COSe [R3m], at 4 GPa
functional: HISS
theoretical smallest direct gap: 5.134 eV
hole mass (harmonic mean over directions): 1.435 m_e

HfZr₃S₄Se₄ [P3m1]
functional: HSE06+D3(BJ)
theoretical smallest direct gap: 1.440 eV

cesium gold oxide CsAuO [Cmcm]
functional: HSE06 hybrid DFT
theoretical smallest direct gap: 2.889 eV

thallium vanadium fluoride TlVF₈ [Amm2], +2% uniaxial strain along [001], other dimensions held
functional: HSE06 hybrid DFT
theoretical smallest direct gap: 4.113 eV
energy relative to the unstrained cell: 0.698 meV/atom
uniaxial stress, positive in tension: 1.464 GPa

BiSb3P4Se4 [P1], on the lattice of BiSb3P4S4
functional: B3PW91
theoretical smallest direct gap: 1.607 eV

tin(II) bromide [Pnma], +1.5% uniaxial strain along [001]
functional: evGW@r²SCAN
theoretical smallest direct gap: 3.823 eV
experimental value: unstrained SnBr2 (Pnma): band gap = 3.4 eV

barium yttrium aluminum oxide BaYAlO₄ [Imma], on the lattice of BaScAlO4
functional: TASK
theoretical smallest direct gap: 4.438 eV

C₈H₂₁NO₄Se [P1̄], on the lattice of C8H21NO4S
functional: HSE06+D3(BJ)
theoretical smallest direct gap: 6.017 eV

Pb2SnS3 [Amm2], -1.5% uniaxial strain along [001]
functional: HSE06 hybrid DFT
theoretical smallest direct gap: 1.243 eV

MgHg3S4 [R3m], +0.8% biaxial strain in the (0001) plane
functional: evGW0@r²SCAN
theoretical smallest direct gap: 0.770 eV

CdH12TeO9 [R3], at 4.5 GPa
functional: HSE06 hybrid DFT
theoretical smallest direct gap: 5.957 eV

WO3 [Pm-3m], +4.5% shear strain between [110] and [001]
functional: r²SCAN0
theoretical smallest direct gap: 3.665 eV
experimental value: unstrained WO3 (P21/c): smallest direct gap = 3.5 eV (direct optical gap, photoelectrochemical)

Au₂GeSe₃ [Cc]
functional: HSE06 hybrid DFT
theoretical smallest direct gap: 1.329 eV

In₂Al₅P₅Sb₂ [R3m], +3% uniaxial strain along [11-20], other dimensions held
functional: HSE06 hybrid DFT
theoretical smallest direct gap: 0.989 eV
energy relative to the unstrained cell: 8.392 meV/atom
uniaxial stress, positive in tension: 3.649 GPa

cadmium sulfide [P3m1]
functional: WC
theoretical smallest direct gap: 0.954 eV
experimental value: CdS (greenockite, P63mc): band gap = 2.4 eV

Ag2AlBO4 [I-4]
functional: SCAN0
theoretical smallest direct gap: 3.849 eV

PdSiSe [Pca21], on the lattice of PdSiS
functional: HSE06 hybrid DFT
theoretical smallest direct gap: 1.282 eV

Y2Sc3GaN6 [P4mm], at 5 GPa
functional: r2SCAN meta-GGA
theoretical smallest direct gap: 0.598 eV

Ba₂AgLiTe₂F₂ [P4̄m2], +6.75% shear strain between [001] and [100]
functional: HSE06 hybrid DFT
theoretical smallest direct gap: 2.908 eV
energy relative to the unstrained cell: 9.502 meV/atom
shear stress: 1.796 GPa

InAl₃SbAs₃ [P3m1]
functional: r2SCAN meta-GGA
theoretical smallest direct gap: 0.905 eV

Cd₇MgS₆Se₂ [P3m1]
functional: TASK
theoretical smallest direct gap: 2.368 eV

CoPO [P213]
functional: CAM-B3LYP
theoretical smallest direct gap: 6.369 eV

C₁₆H₁₀HgN₄O₂ [P1̄], at 4 GPa
functional: TASK
theoretical smallest direct gap: 1.942 eV

cubic CaSiO3 perovskite [Pm-3m], -3% uniaxial strain along [001]
functional: HSE06 hybrid DFT
theoretical smallest direct gap: 7.087 eV
hole mass (harmonic mean over directions): 0.864 m_e
energy relative to the unstrained cell: 8.307 meV/atom
uniaxial stress, positive in tension: -9.889 GPa

magnesium silver tin selenide MgAg₂SnSe₄ [I4̄2m], +1.5% biaxial strain in the (110) plane
functional: TPSSh
theoretical smallest direct gap: 0.819 eV

Mg₃La₂LuN₃O₃ [C2/m]
functional: AM05
theoretical smallest direct gap: 0.985 eV

lead telluride [Cmcm]
functional: vdW-DF-C09
theoretical smallest direct gap: 1.000 eV
experimental value: PbTe (rocksalt, Fm-3m): smallest direct gap = 0.32 eV (300 K)

SnSeO [P31]
functional: HSE06 hybrid DFT
theoretical smallest direct gap: 2.357 eV

cytosine monohydrate (C₄H₇N₃O₂)
functional: DD-RSH-CAM
theoretical smallest direct gap: 7.356 eV

cubic strontium titanate [Pm3̄m], +2.4% biaxial strain in the (111) plane
functional: DD-r²SCANH
theoretical smallest direct gap: 3.842 eV
experimental value: unstrained SrTiO3 (cubic perovskite, Pm-3m): smallest direct gap = 3.77 eV (single crystal, 300 K, spectroscopic ellipsometry)

ordered GaP₀.₇₅As₀.₂₅ [R3m]
functional: DFT-LDA
theoretical smallest direct gap: 1.242 eV

GeSnSTe [R3m], +1.8% shear strain between [11-20] and [0001]
functional: DFT-LDA
theoretical smallest direct gap: 0.368 eV